Al₄CoIr₅ in P4/mmm, #123, (110) face, 4.2 Å slab
functional: HSE06
theoretical band-gap energy: 0.00 eV

wolframite-type MgMoO4 in P2/c
functional: B3PW91
theoretical band-gap energy: 4.38 eV
experimental value: MgMoO4 (C2/m): band gap = 4.97 eV (single crystal, optical absorption edge)

Na2BaSrB2O6 in Cm
functional: QSGW
theoretical band-gap energy: 7.58 eV

SrZn2In in R3m, (11-20) surface, 8.8 Å film
functional: rev-vdW-DF2
theoretical band-gap energy: 0.00 eV

AgScTe₂ in P-42₁m, #113
functional: r2SCAN+D3(BJ)
theoretical band-gap energy: 0.56 eV

AlGaSb₂ in Pca2₁, #29, (110) face, 10.6 Å slab
functional: HSEsol
theoretical band-gap energy: 0.53 eV

CaCu2O3 in Pmmn, (100) surface, 8.1 Å film
functional: SG4
theoretical band-gap energy: 0.38 eV

Sn2Ni4SeS5 in Cm
functional: PBEsol+DMFT
theoretical band-gap energy: 0.00 eV

BaF₆Mo in R-3m, #166, (11-20) face, 7.5 Å slab
functional: r²SCAN
theoretical band-gap energy: 0.76 eV

Fe₄Sn₆Y in I-42m, #121, (001) face, 4.7 Å slab
functional: HSE06
theoretical band-gap energy: 0.00 eV

calcium hydride fluoride in F-43m, #216
functional: HSE06
theoretical band-gap energy: 6.18 eV

IrSiTi in P-6m2, #187
functional: vdW-DF-cx
theoretical band-gap energy: 0.00 eV

MoPd₅, (10-10) film, ~8 Å thick ({11-20} of the parent hexagonal lattice), outermost Pd replaced by Ag
functional: r²SCAN
theoretical band-gap energy: 0.00 eV

Br₂Cl₄Cs₂Te in I4/mmm, #139
functional: HSE06
theoretical band-gap energy: 3.08 eV

CuSr₂ in I4/mcm, #140, (101) face, 5.1 Å slab
functional: HSEsol
theoretical band-gap energy: 0.00 eV

FePt3Ga in C2/c, (010) surface, 7.2 Å film
functional: HSE06
theoretical band-gap energy: 0.00 eV

Co₈Ir₂NiPt in C2, #5
functional: PBEsol
theoretical band-gap energy: 0.00 eV

CoO₆SeSr in P312, #149, (11-20) face, 9.7 Å slab
functional: HISS
theoretical band-gap energy: 3.50 eV

IrMg₄Rh₃ in R-3m, #166, (10-10) face, 3.8 Å slab
functional: PBEsol
theoretical band-gap energy: 0.00 eV

In6GaBi2, (001) film, about 8 Å thick (on the ordered crystal's own axes), with Hg for the outermost In
functional: HSE06
theoretical band-gap energy: 0.00 eV

AlCo₂Cu₂ in R-3m, #166, (10-11) face, 4.4 Å slab
functional: HSEsol
theoretical band-gap energy: 0.00 eV

boron trioxide-II, (010) face, 6.9 Å slab
functional: HSE06
theoretical band-gap energy: 8.41 eV
experimental value: bulk B2O3 (phase not stated): band gap = 9.0 eV

CsSnF3 in Pnma
functional: HISS+SOC
remark: doubtful: this method may have relaxed the cell to another structure than the given one
theoretical band-gap energy: 5.00 eV

orthorhombic perovskite yttrium indium oxide, (001) face, 8.2 Å slab
functional: HISS
theoretical band-gap energy: 4.18 eV
experimental value: bulk YInO3 (P63cm): band gap = 3.8 eV (powder, diffuse reflectance edge)

RaCd2P2 in P-3m1, (11-20) surface, 6.6 Å film
functional: N12-SX
theoretical band-gap energy: 1.09 eV

C₂GaNb₄P in P-6m2, #187
functional: HSE06
theoretical band-gap energy: 0.00 eV

K₂Se₃Te in P2₁/c, #14, (001) face, 6.3 Å slab
functional: HSE06
theoretical band-gap energy: 2.92 eV

AgAsIn₂Se₂ in I-4m2, #119
functional: GAM
theoretical band-gap energy: 0.00 eV

AsGa₃In₃NP₄ in P1, #1
functional: HSE06
theoretical band-gap energy: 1.06 eV

thallium(III) selenide in C2/c, #15, (010) face, 9.4 Å slab
functional: HSE06
theoretical band-gap energy: 1.22 eV

CdS₂Te₂Zn₃ in P3m1, #156, (11-20) face, 6.2 Å slab
functional: r²SCAN
theoretical band-gap energy: 2.29 eV

AgCu₄Dy in I-4m2, #119
functional: HSE06
theoretical band-gap energy: 0.00 eV